[r2SCAN] Cr3 Nb2 Ni7 P11 S2 (P3m1): formation enthalpy = -0.58 eV/atom
[HSE06+D3] Al1 As1 Cs2 S1 (Pbam): net magnetization = 0.00 Bohr magnetons per atom
[HSE06] stannic selenite (Sn(SeO3)2) (Pa-3): calculated Eg = 4.82 eV
[r2SCAN+rVV10] CsTiReN4 (cesium titanium rhenium nitride) (R-3m), (0001)-oriented surface: IP = 3.43 eV
[r2SCAN+rVV10] Sr3B2N4 (Pm-3m): mean atomic volume = 16.3 Å³ per atom
[r2SCAN] beryllium silicon nitride (BeSiN2) (P212121): mean atomic volume = 8.7 Å³ per atom; vs experimental value: BeSiN2 (Pna21): volume 8.36 Å³/atom (diffraction)
[r2SCAN] hafnium metal (Hf) (P6/mmm), (11-22)-oriented surface: vacuum work function = 3.79 eV; vs experimental value: Hf (hcp, P63/mmc): work function 3.9 eV (photoemission)
[G0W0@r2SCAN (with r2SCAN's spin-orbit coupling added)] MgSe (P63/mmc): calculated minimum direct band gap (G0W0+SOC) = 3.79 eV, calculated minimum direct gap minus fundamental gap from G0W0 with spin-orbit coupling = 0.00 eV
[band alignment in G0W0 (on r2SCAN's bands)] rubidium perchlorate (RbClO4) (P6222), (10-10)-oriented surface: IP (G0W0, most stable surface) = 10.14 eV, one-shot GW electron affinity at the most stable facet = 0.31 eV
[r2SCAN] ZrCoAl2 (Cmcm): D_calc = 5.45 g/cc, formation energy with respect to competing phases = 25 meV atom⁻¹, cohesive energy = 4.94 eV/atom, DOS at EF = 0.51 per eV per atom
[HSE06] B1 Br6 I3 Nd2 (P63/mcm) (remark: 4f levels left out): calculated Eg = 3.74 eV
[r2SCAN] Nb6 O11 Si2 (R-3m): net magnetization = 0.00 Bohr magnetons per atom